LiLaI4 [Pmc21] / DFT (LDA) (remark: doubtful) / hole mass (harmonic mean over directions): 1.308 m_e
SrCa<sub>3</sub>Zn<sub>2</sub>N<sub>4</sub> [Amm2, no. 38], -0.75% biaxial strain in the (001) plane / SevenNet-0 (machine-learned potential) / volume: 17.0 Å³/atom
B2AlSb3 [C2221] / PET-OMAD-S+D3(BJ) (machine-learned potential) / volume: 20.6 Å³/atom
CoI<sub>2</sub> (cobalt diiodide) [P-3m1, no. 164], at 2 GPa / LDA (VWN) / calculated band gap: 0.00 eV
TiCoCu2 [P4mm] / DFT-r2SCAN / density of states at the Fermi level: 0.454 states/eV per atom
Co<sub>3</sub>Cu<sub>2</sub> [P3m1, no. 156], -2% biaxial strain in the (0001) plane / MEAM (force field) / energy relative to the unstrained cell: 9.940 meV/atom / mean in-plane stress, positive in tension: -7.282 GPa
PtCoAl<sub>4</sub> [I422, no. 97] / EAM (force field) (remark: doubtful: it relaxed to a cell whose proportions differ from the given one's by over 8%) / volume: 16.2 Å³/atom
YInN<sub>2</sub> [I4/mmm, no. 139] / DFT (LDA) (remark: doubtful: it includes the strain energy of another functional's geometry) / energy relative to the P4/nmm order: 20.84 meV/atom
wurtzite indium(III) nitride / DFT-r2SCAN / lattice constant a: 3.551 Å / lattice constant c: 5.728 Å / density: 6.839 g/cm³ / mean distance to the nearest neighbour: 2.163 Å / shortest distance from N to its first shell of neighbours: 2.163 Å / longest distance from N to its first shell of neighbours: 2.173 Å [experiment: a = 3.533, c = 5.692 Å, density = 6.88 g/cm³ (wurtzite, 300 K)]
Sc3BPb [Pm-3m] / DFT-r2SCAN / lattice constant a: 4.671 Å / density: 5.750 g/cm³ / mean distance to the nearest neighbour: 2.529 Å / shortest distance from B to its first shell of neighbours: 2.336 Å / longest distance from B to its first shell of neighbours: 2.336 Å [experiment: a = 4.622 Å (diffraction)]
MgZn<sub>3</sub>Cd<sub>2</sub>O<sub>6</sub> [Cm, no. 8], +2% biaxial strain in the (100) plane, other dimensions held / DFT-PBE / mean distance to the nearest neighbour: 2.059 Å / shortest distance from Cd to its first shell of neighbours: 2.222 Å / longest distance from Cd to its first shell of neighbours: 2.271 Å
CaAg [Cmcm, no. 63], +0.5% biaxial strain in the (001) plane / MACE-MPA-0 (machine-learned potential) / energy relative to the unstrained cell: 0.157 meV/atom / mean in-plane stress, positive in tension: 0.180 GPa